Compound; Symmetry; System; experiment; Theory; Computed minimum direct band gap [eV]
GaAl2N3; I4/mmm; (100)-plane biaxial strain: -2.25%; GaAl2N3 (alloy, P63mc): band gap 4.87 eV (film, optical transmittance and reflectance); LDA; 3.360